DFT results

## Ti<sub>2</sub>InC MAX phase, at 9 GPa
PBEsol results
a-axis length: 3.053 Å
c lattice constant: 13.73 Å
density: 6.667 g/cm3
average nearest-neighbor distance: 2.290 Å
smallest first-neighbour distance of titanium: 2.079 Å
first-shell Ti bond distance (max.): 2.079 Å
observed: Ti2InC (P63/mmc) at ambient pressure: a = 3.134, c = 14.077 Å (polycrystal, X-ray diffraction), density 6.2 g/cm³ (theoretical density from lattice parameters)

## HfZr2Al (space group Fm-3m), on the lattice of HfZr2Ga
PBE results
average nearest-neighbor distance: 2.988 Å
average distance from the Al site to its 8 nearest neighbors: 2.988 Å

## NiP2O6 (space group P-1)
PBEsol results
total magnetic moment per atom: 0.22 μB/atom

## GaAlAsSb (space group Pmm2)
PBE results
formation energy: -0.26 eV per atom

## ScZn2 (space group I41/amd)
revPBE results
computed VBM–CBM gap: 0.00 eV

## orthorhombic V<sub>3</sub>Fe<sub>3</sub>C<sub>4</sub> (space group Amm2)
PBE results
computed k-mesh bandgap (can be wider than the actual bandgap, values under 0.1 eV given as 0): 0.00 eV

## Cu3Au-type MnNi<sub>3</sub>
PBE results
incompressibility: 171 GPa

## trigonal MgZnO<sub>2</sub> (space group P3m1), -0.8% uniaxial strain along [11-20]
PBE results
remark: without LO-TO splitting
highest Γ-point phonon frequency: 518 1/cm

## marcasite-type CoSb<sub>2</sub>, +1% uniaxial strain along [010]
PBE results
mean density of states in a window of roughly ±0.2 eV centred on E<sub>F</sub>: 0.313 states/eV per atom

## TaW (space group Cmmm)
LAK results
atomic volume: 17.5 Å³/atom

## tetragonal HfZrTiN<sub>3</sub> (space group I4mm)
PBEsol results
a-axis length: 3.140 Å
c lattice constant: 13.32 Å
density: 9.091 g/cm3
average nearest-neighbor distance: 2.170 Å
smallest first-neighbour distance of hafnium: 2.120 Å
first-shell Hf bond distance (max.): 2.281 Å

## tetragonal Ti<sub>2</sub>ZrCN<sub>2</sub> (space group I4/mmm)
LDA results
mean density of states in a window of roughly ±0.2 eV centred on E<sub>F</sub>: 0.389 states/eV per atom

## rhombohedral WNbCSi (space group R3m)
optB88-vdW results
mean density of states in a window of roughly ±0.2 eV centred on E<sub>F</sub>: 0.777 states/eV per atom
⟨v<sub>F</sub>⟩: 3.841 10⁵ m/s

## rhombohedral Fe<sub>2</sub>Co<sub>4</sub>PbSi (space group R-3m), +1% biaxial strain in the (0001) plane
RPBE results
total magnetic moment per atom: 1.23 μB/atom

## trigonal ZnSnN<sub>2</sub> (space group P3m1)
PBE results
computed VBM–CBM gap: 0.00 eV

## trigonal SrCd<sub>2</sub>As<sub>2</sub> (space group P-3m1)
PET-OMat-S (machine-learned potential) results
atomic volume: 26.5 Å³/atom

## hexagonal Ba<sub>2</sub>Ag<sub>2</sub>PBi (space group P-6m2)
optB88-vdW results
remark: doubtful: it includes the strain energy of another functional's geometry
formation energy: -0.72 eV per atom

## CsCl-type LiPd (space group Pm-3m)
PBE results
formation energy: -0.42 eV per atom

## monoclinic InGaS<sub>3</sub> (space group C2/m), +1% biaxial strain in the (001) plane
PBEsol results
atomic volume: 21.9 Å³/atom

## rhombohedral Li<sub>3</sub>CoF<sub>6</sub> (space group R-3)
revPBE results
computed VBM–CBM gap: 0.00 eV

## monoclinic ZrTi<sub>3</sub>Si<sub>4</sub> (space group P2<sub>1</sub>/m)
PET-MAD-S 1.6 (machine-learned potential) results
incompressibility: 135 GPa

## rhombohedral Al<sub>2</sub>PSb (space group R-3m)
PBEsol results
D(E<sub>F</sub>): 0.359 states/eV per atom

## trigonal Ti<sub>3</sub>Ta<sub>3</sub>Al<sub>2</sub>C<sub>4</sub> (space group P-3m1), +1.6% biaxial strain in the (11-20) plane, other dimensions held
PBE results
average nearest-neighbor distance: 2.288 Å
smallest first-neighbour distance of carbon: 2.095 Å
first-shell C bond distance (max.): 2.250 Å

## tetragonal WV<sub>2</sub>MoO<sub>10</sub> (space group P-4), -1% uniaxial strain along [100]
LDA+U results
computed VBM–CBM gap: 1.51 eV